| compound | symmetry | case | method | remark | result | measured |
|---|---|---|---|---|---|---|
| Hg2SiTe4 | I-42m | - | DD-RSH-CAM | - | calculated smallest valence-to-conduction band gap at the same k-point 1.391 eV | - |
| Ti3CoS6 | R3 | R3 order with 45% unlike pairs | DFT (r2SCAN) | - | net spin moment 0.2 Bohr magnetons per atom | Ti3CoS6 (phase not stated): saturation moment per atom = 0.05 μB (saturation moment, per intercalated metal atom) |
| Mn3Pt2PdNi2 | Pmmm | - | SevenNet-0 (machine-learned potential) | - | heat of formation -0.2 eV/atom | - |
| ordered MgTe0.2Se0.8 | Immm | - | DFT-PBEsol | - | calculated band-gap energy 0.9 eV | - |
| MnO | Cm | at 2 GPa | hybrid DFT (HSE06) | - | calculated band-gap energy 1.9 eV | MnO (Fm-3m) at ambient pressure: band gap = 3.9 eV |
| InTe-II | - | +2% uniaxial strain along [110] | rMGGAC | doubtful: the run may have ended in a false, metastable or unconverged electronic or spin state | average DOS within approximately ±0.2 eV of the Fermi level 0.477 states/eV per atom; average Fermi velocity 8.802 10⁵ m/s | - |
| ZrRuCoGe | P-43m | - | DFT-PBEsol | - | net spin moment 0.2 Bohr magnetons per atom | - |
| CsZn2I5 | C2 | - | hybrid DFT (HSE06) | doubtful | harmonic mean of the directional hole effective masses 1.195 m_e | - |